formula  space group  system  functional  remark  result  observed
Zr3CoSi3 (zirconium cobalt silicide)  No. 62  -  r2SCAN  -  bulk modulus 160 GPa  -
Pm2Mo3O12 (promethium molybdenum oxide)  No. 15  -  HSE06  4f moments left out  net magnetic moment 0.00 μB/atom  -
Li2MnTe2 (lithium manganese telluride)  No. 164  -  r2SCAN  -  formation energy -0.88 eV/atom  -
Ta2WMo2O14 (tantalum tungsten molybdenum oxide)  No. 2  -  r2SCAN+rVV10  -  density 6.04 g/cm³; energy above competing phases 25 meV/atom; cohesive energy 6.55 eV/atom  -
Pr3Cu4Sn4 intermetallic  No. 71  -  r2SCAN  -  density 7.84 g/cm³; energy above competing phases -16 meV/atom; states at Fermi level 0.21 per eV per atom  -
Pt2Zn5Al intermetallic  No. 123  -  r2SCAN  -  net magnetic moment 0.00 μB/atom  -
ThAu2Al2 intermetallic  No. 129  (112) surface plane  r2SCAN  on (112), nearest to Au and Th  barrier to splitting adsorbed NH3 in r2SCAN 0.96 eV; transition-state energy for splitting NH3 in r2SCAN -0.26 eV; energy of NH3's fragments side by side in r2SCAN -0.91 eV  -
Mo3MnNi2Sr6O18  No. 2  -  r2SCAN  -  volume 12.3 Å³/atom  -
NaYSiO4  Pnma  ion: Cu, by: interstitial, directions: 1  HSE06 (on a learned potential's structures, which DFT didn't relax again where its forces were small, with any size correction from that potential's own relaxations, and in HSE06's lattice)  -  migration barrier for interstitial Cu along the easiest path, by HSE06 0.66 eV  -
GaTaF6 (gallium tantalum fluoride)  No. 148  -  HSE06  -  calculated least direct gap 5.84 eV  -
AgY4Na3Se6S2  No. 10  -  r2SCAN  -  density 4.44 g/cm³; energy above competing phases 12 meV/atom; cohesive energy 4.61 eV/atom  -
Li3NaSi4O10  No. 12  -  r2SCAN+rVV10  -  bulk modulus 55 GPa  -
La7BaAs6SeS  No. 47  -  r2SCAN+rVV10  -  formation energy -1.97 eV/atom  -
Li3SbO4  No. 13  -  r2SCAN  -  volume 9.4 Å³/atom  volume = 9.49 Å³/atom (293 K, diffraction)
LuGa2 intermetallic  No. 74  -  r2SCAN  -  density 9.20 g/cm³; cohesive energy 3.97 eV/atom; states at Fermi level 0.427 per eV per atom  -
rock salt MnO  No. 225  (100) surface plane  r2SCAN  -  adsorption energy of whole NH3 in r2SCAN -0.56 eV  -
Sr2MgMoO6 (strontium magnesium molybdenum oxide)  No. 225  -  r2SCAN  -  density 5.28 g/cm³; cohesive energy 5.69 eV/atom  -
ZnSnN2  P-4m2  -  HSE06  -  volume 13.4 Å³/atom  -
BaVO3Br  Pnma  -  r2SCAN0  -  net magnetic moment 0.00 μB/atom  -
WFe2MgSr6O14  No. 5  -  r2SCAN+U  -  shear modulus 73 GPa; Young's modulus 186 GPa  -
half-Heusler SnPtZr  -  -  HSE06  -  calculated least direct gap 2.15 eV; calculated band gap with spin-orbit coupling 1.18 eV  -
VTe2 (vanadium telluride)  No. 12  -  r2SCAN+rVV10  -  density 6.55 g/cm³; energy above competing phases 99 meV/atom; cohesive energy 3.76 eV/atom; states at Fermi level 0.47 per eV per atom  -
NbPd  Pnma  -  LDA  -  calculated band gap 0.00 eV  -
LiRhZnSn intermetallic  No. 216  (111) surface plane  r2SCAN  on the Zn side of (111), next to Rh  barrier to splitting adsorbed H2 in r2SCAN 0.00 eV; energy of H2's fragments side by side in r2SCAN -0.44 eV  -
W8C7  P-6m2  -  r2SCAN  -  volume 11.0 Å³/atom  -
ZnYAsO  No. 129  -  HSE06  -  calculated least direct gap 1.81 eV; calculated band gap with spin-orbit coupling 1.71 eV; density 5.89 g/cm³; energy above competing phases -15 meV/atom  band gap = 1.9 eV (optical)
LiVO4H2  No. 5  (111) surface plane  r2SCAN+rVV10  may be polar  surface energy 0.46 J/m2  -
BaMn2Co4Ge2 (barium manganese cobalt germanide)  No. 123  -  r2SCAN  the magnetic order is undecided  net magnetic moment 1.25 μB/atom  -
orthorhombic W3Y2O12  -  -  HSE06  -  calculated least direct gap 6.23 eV  -
Mg2ScAlO5 (magnesium scandium aluminum oxide)  No. 160  -  r2SCAN  -  shear modulus 69 GPa; Young's modulus 182 GPa  -
Ti3Au4C2 (titanium gold carbide)  No. 194  -  r2SCAN  -  formation energy -0.57 eV/atom  -
PbHfO3 (lead hafnium oxide)  No. 161  -  r2SCAN  -  density 10.14 g/cm³; energy above competing phases 17 meV/atom; cohesive energy 6.31 eV/atom  -